DFT results

At the GGA-PBEsol level, a neutral Mo-site vacancy (site 3 of 3) in NbMo11Al4 (I-42m) (calculated in a cell of 32 atoms) shows a density of states within about 0.4 eV of the Fermi level of 0.552 states/eV per atom.
According to GGA-PBEsol, CsKMoOF5 (Imm2) has a net moment of 0.11 μB/atom.
At the GGA-PBEsol level, a neutral Zn-site vacancy in ZnN6 (P1) (calculated in a cell of 28 atoms) (remark: doubtful: it relaxed to a cell whose proportions differ from the given one's by over 8%) shows a net spin moment of the cell of 2 μB and a largest spin moment on one atom of 0.144 μB.
At the GGA-PBEsol level, ZrIn3 (100) (I4/mmm) (8.4-Å-thick slab) shows a density of states within about 0.2 eV of the Fermi level of 0.783 states/eV per atom.
According to HSE, a neutral Ge antisite on the Si site in Ba2CuGeSi2 (Fmmm) (calculated in a cell of 24 atoms) has a density of states within about 0.4 eV of the Fermi level of 0.212 states/eV per atom.
At the HSE level, Sc2GeN (11-20) (P63/mmc) (8.0-Å-thick slab) shows a work function of 2.96 eV.
At the r2SCAN+D3(BJ) level, Hg substituting for In (4-fold site) in In3AlSe6 (Cm) (1 in 12) (remark: doubtful) shows a net spin moment of the cell of 1 μB.
At the LDA level, Ti2FeIr (110) (Fm-3m) (8.5-Å-thick slab) shows a net moment of 0.00 μB/atom.
According to r²SCAN, UFe4Al8 (C2/m) (remark: doubtful: the cell isn't fully relaxed) has a density of states within about 0.4 eV of the Fermi level of 0.595 states/eV per atom, a spin polarisation near the Fermi level of -46.44 % and a largest spin moment on one atom of 2.457 μB. Experiment gives UFe4Al8 (I4/mmm) an ordered moment of 1.08 μB (for Fe, the antiferromagnetic component of a canted Fe moment, at 4.2 K, by neutron diffraction, on a single crystal).
According to r²SCAN, Sr on the Cd site in ilmenite cadmium metastannate (R-3) (1 out of 8) has a computed widest gap near the Fermi level of 1.957 eV and a computed gap between filled and empty levels of 1.957 eV. In the lab, undoped CdSnO3 (ilmenite, R-3) shows a band gap of 3.07 eV.
According to GAM, Hf3NbCN2 (010) (Imm2) (11.3-Å-thick slab) has a density of states within about 0.2 eV of the Fermi level of 0.485 states/eV per atom.
At the r2SCAN+SOC level, AlPt13Pd2 (Amm2) (intermediate pair) (remark: doubtful: it includes the strain energy of another functional's geometry) shows an interaction energy of the pair (negative for attraction) of 0.284 eV.
According to PET-OMAD-S (machine-learned potential), HfAgCuIn (F-43m) has a shear modulus (Hill average) of 32.52 GPa, a Young's modulus (Hill average) of 89.50 GPa, an elastic constant C11 of 138.2 GPa, an elastic constant C12 of 111.5 GPa, an elastic constant C44 of 58.11 GPa and a Poisson's ratio (Hill average) of 0.376.
According to GGA-PBEsol, Co3PdNi (11-20) (R3m) (8.9-Å-thick slab) has a work function of 4.59 eV.
At the GGA-PBEsol level, Ir6NiGa5 (Immm) (remark: without LO-TO splitting) shows a top optical phonon of 244 cm-1.
At the r2SCAN+rVV10 level, the (110) surface of CuMoO4 (Cmcm) (9.6 Å film) shows an electron affinity of 5.17 eV.
According to PET-OMAD-S+D3(BJ) (machine-learned potential), ordered GaP0.8Sb0.2 (100) (I-4) (8.8-Å-thick slab) has a surface energy of 1.26 J/m2.
According to optB88-vdW, NbWSSe3 (Pmn21) has a density of states within about 0.4 eV of the Fermi level of 0.448 states/eV per atom.
At the GGA-PBEsol level, Zn substituting for Ge (next to 1 Ge, 2 Ir and 1 Rh) in Ca2IrRhGe4 (Amm2) (1 in 16) shows a substitution energy of 0.30 eV.
According to MACE-MPA-0 (machine-learned potential), BaSrLa2CoTe2O12 (R3) has a transverse speed of sound in a polycrystal of 2.576 km/s and an elastic Debye temperature of 357.1 K.
According to r²SCAN, the (100) surface of K2NiF4-type Ca2SiO4 (I4/mmm) (3.6 Å film) has an ionization energy of 4.54 eV.
According to rVV10, zirconium disulphide (ZrS2) (R-3m) has a mean electron mass of 0.48 m_e.
According to r2SCAN0, Pb4SnS4Se (Cm) has a computed widest gap near the Fermi level of 1.391 eV and a computed gap between filled and empty levels of 1.391 eV.
According to LDA, L12 Ni3Ge (Pm-3m) has a density of states within about 0.4 eV of the Fermi level of 0.701 states/eV per atom.